trigonal Ba2SrBi2 (space group P-3m1, no. 164)
functional: MACE-MPA-0 (machine-learned potential)
formation energy per atom: -0.88 eV per atom

orthorhombic NiSn2 (space group Pnma, no. 62)
functional: LDA
remark: doubtful: it includes the strain energy of another functional's geometry
formation energy per atom: -0.20 eV per atom

tetragonal Ca2TiGeO6 (space group I4/m, no. 87)
functional: r²SCAN
formation energy per atom: -3.01 eV per atom

tetragonal Cu8Se (space group I4/mmm, no. 139)
functional: HSE06
remark: doubtful: it includes the strain energy of another functional's geometry
formation energy per atom: 0.01 eV per atom

orthorhombic La2PtAs (space group Cmcm, no. 63)
functional: SevenNet-l3i5 (machine-learned potential)
formation energy per atom: -1.37 eV per atom

rhombohedral HfV2MoO6 (space group R3, no. 146)
functional: PBEsol
formation energy per atom: -2.40 eV per atom

tetragonal Ti2Si (space group I4/mcm, no. 140)
functional: RPA@r2SCAN
formation energy per atom: -0.65 eV per atom

Cs4Ag2PAs (space group Amm2)
functional: HSE06
formation energy per atom: -0.37 eV per atom

tetragonal AuGeP2 (space group I-42d, no. 122)
functional: HSE06
remark: doubtful: it includes the strain energy of another functional's geometry
formation energy per atom: 0.04 eV per atom

monoclinic Ru6Al4SiGe (space group C2/m, no. 12)
functional: PBEsol
formation energy per atom: -0.64 eV per atom

monoclinic TaW2S4Se2 (space group Cm, no. 8)
functional: r2SCAN+D3(BJ)
formation energy per atom: -0.96 eV per atom

cubic ordered FeSi0.25Ge0.75 (space group Im-3m, no. 229)
functional: LDA
remark: doubtful: it includes the strain energy of another functional's geometry
formation energy per atom: -0.26 eV per atom

hexagonal BaMo3Se3 (space group P63/m, no. 176)
functional: LDA
remark: doubtful: it includes the strain energy of another functional's geometry
formation energy per atom: -0.86 eV per atom

Pt10GeSi4 (space group C2/m)
functional: r2SCAN+SOC
remark: doubtful: it includes the strain energy of another functional's geometry
formation energy per atom: -0.66 eV per atom

LiMgSc8Ag2Zn4 (space group P2/m)
functional: WC
remark: doubtful: it includes the strain energy of another functional's geometry
formation energy per atom: -0.24 eV per atom

MgSnGe2O7 (space group C2)
functional: SevenNet-0+D3(BJ) (machine-learned potential)
formation energy per atom: -1.97 eV per atom

Au10ZnAgSb2 (space group I4/mmm)
functional: PBEsol
formation energy per atom: 0.00 eV per atom

SiTeI (space group C2/m)
functional: optPBE-vdW
formation energy per atom: -0.30 eV per atom

In3GaAl4Sb7As (space group Pm)
functional: rSCAN
remark: doubtful: it includes the strain energy of another functional's geometry
formation energy per atom: -0.28 eV per atom

InP (space group P42/mnm)
functional: r2SCAN+D3(BJ)
formation energy per atom: -0.29 eV per atom
measured: InP (F-43m): formation enthalpy -0.39 eV/atom (298 K, thermochemical tables)

Zn2SiGeP4 (space group I-4)
functional: LDA
formation energy per atom: -0.28 eV per atom

In6Te2SeS12 (space group I4/m)
functional: r²SCAN
formation energy per atom: -0.49 eV per atom

orthorhombic La2NiS (space group Cmcm, no. 63)
functional: HSE06
remark: doubtful: it includes the strain energy of another functional's geometry
formation energy per atom: -1.29 eV per atom

Ba4GaGe7 (space group P-6m2)
functional: r²SCAN
formation energy per atom: -0.55 eV per atom

monoclinic Mg5Se3STe (space group Cm, no. 8)
functional: PBEsol
formation energy per atom: -1.19 eV per atom

cubic TiAuZn2 (space group F-43m, no. 216)
functional: r²SCAN
formation energy per atom: -0.28 eV per atom

Ta4Nb3W3 (space group Amm2)
functional: r²SCAN
formation energy per atom: -0.04 eV per atom

monoclinic CeCoC2 (space group Cc, no. 9)
functional: SevenNet-0 (machine-learned potential)
formation energy per atom: -0.38 eV per atom

hexagonal CaPtSn (space group P-62m, no. 189)
functional: r2SCAN+SOC
remark: doubtful: it includes the strain energy of another functional's geometry
formation energy per atom: -0.93 eV per atom

tetragonal Co2Zn2Ga (space group P4/mbm, no. 127)
functional: PET-OMat-S (machine-learned potential)
formation energy per atom: -0.07 eV per atom

monoclinic InGa4AlSb6 (space group Cm, no. 8)
functional: MS0
remark: doubtful: it includes the strain energy of another functional's geometry
formation energy per atom: -0.14 eV per atom

tetragonal MgHgPbSiP4 (space group I-4, no. 82)
functional: HSE06
formation energy per atom: -0.16 eV per atom